{"compound": "ordered GaTe0.5Se0.5", "space_group": "P-6m2, hexagonal", "method": "r²SCAN+D3(BJ)", "CBM effective mass [m_e]": 0.14}
{"compound": "CaPbZr2O6", "space_group": "P4/mmm, tetragonal", "method": "PBE", "remark": "doubtful", "harmonic mean of the directional hole effective masses [m_e]": 1.874}
{"compound": "zinc-blende GaP", "space_group": "F-43m, cubic", "method": "r2SCAN", "static ε_r": 11.4, "expt.": "static permittivity = 11 (zincblende, 300 K)"}
{"compound": "ScAl2BN4", "space_group": "Pm, monoclinic", "method": "PBE", "average of the 4 shortest interatomic distances from the Sc site [Å]": 2.042}
{"compound": "SrAgNiF6", "space_group": "P-31c", "method": "PBE+U", "lattice parameter along the a axis [Å]": 5.604, "lattice parameter c [Å]": 10.35}
{"compound": "NiN6H12O4", "space_group": "C2/m, monoclinic", "system": "uniaxially strained by +3.6% along [010]", "method": "r²SCAN+rVV10", "calculated band-gap energy [eV]": 1.64}
{"compound": "CoNbSe4", "space_group": "P-6m2", "method": "vdW-DF-C09", "near-Fermi-level density of states (DOS, window half-width ≈ 0.2 eV) [states/eV per atom]": 0.781}
{"compound": "In3Au5S4", "space_group": "C2/m", "method": "PBE", "mean atomic volume [Å³ per atom]": 26.0}
{"compound": "α-quartz BeF2", "space_group": "P3121", "method": "PBE", "lattice parameter along the a axis [Å]": 4.864, "lattice parameter c [Å]": 5.322, "density [g/cm3]": 2.148, "nearest-neighbor distance averaged over all atoms [Å]": 1.564, "shortest F nearest-neighbour distance [Å]": 1.564, "longest F–X distance (X = first-shell neighbor) [Å]": 1.566, "expt.": "a = 4.739, c = 5.188 Å (single crystal, 100 K, single-crystal X-ray diffraction); BeF2 (amorphous, vitreous): density = 2 g/cm³"}
{"compound": "Ca2PbP2", "space_group": "P-4m2, tetragonal", "method": "HSE06", "calculated smallest direct gap [eV]": 0.986}
{"compound": "IrPtSi2", "space_group": "P21/m, monoclinic", "method": "PBE", "near-Fermi-level density of states (DOS, window half-width ≈ 0.2 eV) [states/eV per atom]": 0.129}
{"compound": "δ′-NbN", "space_group": "P63/mmc, hexagonal", "system": "initially P63/mmc, polymorph 2", "method": "PBEsol", "near-Fermi-level density of states (DOS, window half-width ≈ 0.2 eV) [states/eV per atom]": 0.207, "average electron speed at the Fermi level [10⁵ m/s]": 4.702, "total energy with respect to the P63/mmc structure (form 1) [meV atom⁻¹]": -173.2}
{"compound": "Pb3Ti2SnO9", "space_group": "Cm, monoclinic", "system": "[001]–[010] shear strain: +3%", "method": "PBE", "CBM effective mass [m_e]": 1.32}
{"compound": "Ba5Co2SbO10", "space_group": "P1", "method": "PBE+U", "mean atomic volume [Å³ per atom]": 17.2}
{"compound": "MnS2", "space_group": "Pa-3, cubic", "method": "PET-OMat-S (machine-learned potential)", "remark": "doubtful: it includes the strain energy of another functional's geometry", "E_form [eV/atom]": -0.51, "expt.": "MnS2 (hauerite, Pa-3): formation enthalpy = -223.8 kJ/mol (298 K)"}
{"compound": "ordered Ge0.5Sn0.5TaC", "space_group": "P3m1, trigonal", "system": "(0001) in-plane biaxial strain of -1%", "method": "PBE", "near-Fermi-level density of states (DOS, window half-width ≈ 0.2 eV) [states/eV per atom]": 0.490, "E_strained − E_unstrained [meV atom⁻¹]": 2.309, "mean in-plane stress σ_∥ (positive = tensile) [GPa]": -2.280}
{"compound": "ordered W0.5Mo0.5Si2", "space_group": "C2/m, monoclinic", "system": "(001) in-plane biaxial strain of +1%", "method": "PBEsol", "longest W–X distance (X = first-shell neighbor) [Å]": 2.639, "lattice strain Δd/d_0 of the (001) planes [%]": -0.456}
{"compound": "Sr3GaNbO7", "space_group": "I4mm", "system": "+2% biaxial strain in the (001) plane, other dimensions held", "method": "PBEsol", "nearest-neighbor distance averaged over all atoms [Å]": 2.103, "shortest Ga nearest-neighbour distance [Å]": 1.933, "longest Ga–X distance (X = first-shell neighbor) [Å]": 2.013}
{"compound": "hexagonal CdTe", "space_group": "P63mc, hexagonal", "system": "uniaxially strained by +0.5% along [1-100]", "method": "PBEsol", "mean transverse normal strain [%]": -0.172}
{"compound": "In6PNAs4", "space_group": "Pmm2, orthorhombic", "system": "(001) in-plane biaxial strain of -1.2%", "method": "GFN1-xTB (tight binding)", "mean atomic volume [Å³ per atom]": 25.1}
{"compound": "SrTl", "space_group": "Pm-3m, cubic", "method": "r²SCAN+D3(BJ)", "near-Fermi-level density of states (DOS, window half-width ≈ 0.2 eV) [states/eV per atom]": 0.511, "average electron speed at the Fermi level [10⁵ m/s]": 8.826}
{"compound": "LiScFe2O4", "space_group": "P4/mmm, tetragonal", "system": "P = 8 GPa", "method": "PBE", "lattice parameter along the a axis [Å]": 3.706, "lattice parameter c [Å]": 5.579, "density [g/cm3]": 4.933, "nearest-neighbor distance averaged over all atoms [Å]": 1.971, "shortest Fe nearest-neighbour distance [Å]": 1.854, "longest Fe–X distance (X = first-shell neighbor) [Å]": 1.854}
{"compound": "Cr3P", "space_group": "I-4", "system": "+0.5% biaxial strain in the (001) plane", "method": "PBE", "remark": "doubtful", "E_strained − E_unstrained [meV atom⁻¹]": 0.804, "mean in-plane stress σ_∥ (positive = tensile) [GPa]": 2.111}
{"compound": "Pb2Al3", "space_group": "Immm, orthorhombic", "method": "PBEsol", "mean atomic volume [Å³ per atom]": 22.5}
{"compound": "ordered In0.75Ga0.25Se", "system": "freestanding sheet, in-plane strain: +1%, biaxial", "method": "HSE06@PBE", "ionization energy [eV]": 6.32}
{"compound": "CsRbPtI6", "space_group": "F-43m, cubic", "method": "PBEsol", "remark": "doubtful", "harmonic mean of the directional hole effective masses [m_e]": 0.729}
{"compound": "ordered Sn0.25Si0.75O2", "space_group": "Immm, orthorhombic", "method": "PBEsol", "CBM effective mass [m_e]": 0.34}
{"compound": "LiBiHf2O6", "space_group": "R3", "method": "MACE-MPA-0 (machine-learned potential)", "lowest zone-centre optic mode frequency (negative when imaginary) [1/cm]": 61.33}
{"compound": "Ca2NiMoO6", "space_group": "Fm-3m, cubic", "method": "PBEsol", "largest atomic spin magnetic moment [Bohr magnetons]": 1.569}
{"compound": "ordered Sn0.5Ge1.5SiN4", "space_group": "Pm, monoclinic", "method": "PBE", "harmonic mean of the directional hole effective masses [m_e]": 1.560}
{"compound": "PbSnI4", "space_group": "R-3m", "method": "rev-vdW-DF2", "CBM effective mass [m_e]": 0.33}
{"compound": "Hg2ZnSSe2", "space_group": "Cm, monoclinic", "method": "Stillinger-Weber (force field)", "remark": "without LO-TO splitting", "highest optical phonon frequency at Γ [1/cm]": 404}